Simulation summary

PW91 run on Pd-Fe compound PdFe (Pm-3m) (remark: not the ground state) finished: mean density of states in a window of roughly ±0.2 eV centred on E_F = 1.371 states/eV per atom, average band velocity magnitude at E_F = 2.955 10⁵ m/s, spin polarization around the Fermi energy = -83.43 %, maximum local spin moment = 3.021 μ_B [experimental value: PdFe (CuAu type, P4/mmm): ordered moment 2.9 μB (for Fe, ordered state)]
GGA-PBEsol run on Zr-Ta compound ZrTa2 (I4/mmm), -1.5% uniaxial strain along [001] finished: mean density of states in a window of roughly ±0.2 eV centred on E_F = 1.306 states/eV per atom, average band velocity magnitude at E_F = 3.629 10⁵ m/s, ΔE vs. the undeformed cell = 1.896 meV per atom, applied uniaxial stress (σ > 0 for tension) = -2.070 GPa
LDA run on tungsten zirconium sulfide (WZrS4) (P-6m2), -1.5% biaxial strain in the (0001) plane (remark: doubtful: the k-mesh, or the interpolation on it, may be too coarse) finished: mean density of states in a window of roughly ±0.2 eV centred on E_F = 0.161 states/eV per atom
GGA-PBEsol run on Ni-Pt compound NiPt (Pm-3m), on the lattice of NiHg finished: mean density of states in a window of roughly ±0.2 eV centred on E_F = 1.789 states/eV per atom, spin polarization around the Fermi energy = -58.05 %, maximum local spin moment = 0.783 μ_B [experimental value: unstrained Ni0.5Pt0.5 (alloy, Fm-3m): ordered moment 0.28 μB (for Ni, magnetic diffuse neutron scattering)]
LDA run on TiWZn6 (P4/mmm), +1% biaxial strain in the (001) plane finished: mean density of states in a window of roughly ±0.2 eV centred on E_F = 0.360 states/eV per atom, ΔE vs. the undeformed cell = 1.800 meV per atom, mean biaxial stress (tension positive) = 2.261 GPa
GGA-PBE run on alpha-NiS (P63/mmc), started as P63mc finished: mean density of states in a window of roughly ±0.2 eV centred on E_F = 0.668 states/eV per atom, average band velocity magnitude at E_F = 3.311 10⁵ m/s, energy difference ΔE with respect to the P-3m1 phase = 0.00 meV per atom
GGA-PBEsol run on Zr-Ga compound Zr3Ga2 (P4/mbm), +4.5% shear strain between [100] and [001] finished: mean density of states in a window of roughly ±0.2 eV centred on E_F = 1.073 states/eV per atom, ΔE vs. the undeformed cell = 10.90 meV per atom, τ_shear = 3.982 GPa
GGA-PBEsol run on Ag2Ni3Sn2 (C2/m) finished: mean density of states in a window of roughly ±0.2 eV centred on E_F = 0.609 states/eV per atom